Simulation summary

DFT (PBEsol) gives TaVAsP [Imm2] an energy of formation of -0.77 eV/atom.
PET-OMAD-S (machine-learned potential) predicts that Mg2Hg2Se3Te [R3m, rhombohedral] has a bulk modulus of 44 GPa.
BEEF-vdW predicts that SrNiGaGe2 [I4mm, tetragonal] has an energy of formation of -0.45 eV/atom.
r2SCAN meta-GGA predicts that chalcopyrite MgSiN2 [I-42d] (remark: without LO-TO splitting) has a top optical phonon of 887 cm-1. In experiments on MgSiN2 (wurtzite-derived orthorhombic, Pna21), the highest zone-centre phonon is 1026 cm⁻¹ (powder, Raman).